DFT results

| crystal | symmetry | system | lab value | functional | remark | result |
|---|---|---|---|---|---|---|
| 6H-SiC | P63mc | started as P63mc | formation enthalpy -65.2 kJ/mol (6H, 298 K) | GGA-PBEsol | - | E_f -0.27 eV atom⁻¹ |
| LaS3Sc | Pnma, no. 62 | -2.25% biaxial strain in the (010) plane | - | PET-MAD-S 1.6 (machine-learned potential) | - | atomic volume 22.4 Å³/atom |
| Al4NPSb2 | R3m | - | - | MACE-MPA-0 (machine-learned potential) | - | atomic volume 21.8 Å³/atom |
| Ga2S4Zn | P-42m, no. 111 | - | - | PBE+D3(BJ) | - | structural energy difference relative to the I-4 form 5.89 meV atom⁻¹ |
| Ba2O6RuSn | P4/mmm, no. 123 | -1% uniaxial strain along [100] | - | GGA-PBE | - | electronic density of states near the Fermi level (within about 0.2 eV) 0.302 states/eV per atom; spin polarization around the Fermi energy -63.74 %; largest single-site spin moment (m_max) 1.496 μ_B; strain energy 0.979 meV atom⁻¹; uniaxial stress (tension positive) -2.220 GPa |
| Se3Te5Ti3W | P3m1, no. 156 | on the lattice of WMo3Se3Te5 | - | GGA-PBE | - | electronic density of states near the Fermi level (within about 0.4 eV) 0.621 states/eV per atom |
| YSbS3 | - | sheet | - | GGA-PBE | - | EA 4.29 eV |
| Se4TaTl3 | I-43m, no. 217 | - | - | GGA-PBE | - | atomic volume 32.6 Å³/atom |
| S2W | P63/mmc, no. 194 | - | - | r2SCAN+D3(BJ)-ATM | - | lowest ω_opt(Γ) (< 0 if imaginary) 23.60 1/cm |
| LaHfNO2 | Pmma | on the lattice of LaTiNO2 | - | GGA-PBE | - | conduction-band effective mass 0.51 m_e |
| PTi | Fm-3m, no. 225 | started as C2/m | - | LDA (VWN) | - | electronic density of states near the Fermi level (within about 0.4 eV) 0.635 states/eV per atom |
| K2ClBr | R-3m | - | - | GGA-PBEsol | - | E_f -1.91 eV atom⁻¹ |
| Ga4N3P | P-43m, no. 215 | at 5 GPa | - | DFT-LDA | - | calculated bandgap 0.00 eV |
| TaW | Cmmm, no. 65 | -2.25% uniaxial strain along [001] | - | MACE-MPA-0 (machine-learned potential) | - | strain energy 6.829 meV atom⁻¹; uniaxial stress (tension positive) -5.707 GPa |
| Co2LuP2 | I4/mmm, no. 139 | - | - | GGA-PBE | - | largest single-site spin moment (m_max) 0.010 μ_B |
| anti-K2NiF4-type Ba4OSb2 | - | -1.5% uniaxial strain along [110] | unstrained Ba4OSb2 (I4/mmm): a = 5.116, c = 17.946 Å (diffraction) | r²SCAN | - | unit-cell parameter a 5.245 Å; lattice parameter c 18.43 Å; density 5.297 g/cc; average distance from each atom to its closest neighbor 3.032 Å; minimum first-shell coordination distance d_min of O 2.623 Å; maximum first-shell O–neighbour separation r_max 2.623 Å |
| hexagonal-diamond Ge | P63/mmc, no. 194 | +3% shear strain between [1-100] and [0001] | - | PET-OMAD-S (machine-learned potential) | - | strain energy 2.318 meV atom⁻¹; shear stress τ 1.065 GPa |
| Ca2ScTaO6 | Amm2 | - | - | MACE-MPA-0 (machine-learned potential) | - | E_f -3.22 eV atom⁻¹ |
| Na2O2Pt | Immm, no. 71 | +0.5% uniaxial strain along [001] | unstrained Na2O2Pt (Immm): volume 13.71 Å³/atom (diffraction) | GGA-PBEsol | - | atomic volume 13.6 Å³/atom |
| CdO4Zn3 | P3m1, no. 156 | - | - | PW91 | - | atomic volume 13.2 Å³/atom |
| Hf3O8Zr | Amm2, no. 38 | +1.5% biaxial strain in the (001) plane | - | PET-OMat-S+D3(BJ) (machine-learned potential) | - | strain energy 8.797 meV atom⁻¹; average in-plane stress (tensile positive) 8.277 GPa |
| Ag2BaS2 | P-3m1, no. 164 | - | - | r²SCAN | - | E_f -1.03 eV atom⁻¹ |
| Ge2Rh2Y | I4/mmm, no. 139 | - | - | GGA-PBE | doubtful: it includes the strain energy of another functional's geometry | E_f -0.83 eV atom⁻¹ |
| HfLa2O6Pb | P21/c, no. 14 | - | - | r²SCAN | doubtful | direction-averaged hole mass mh (harmonic mean) 0.948 m_e |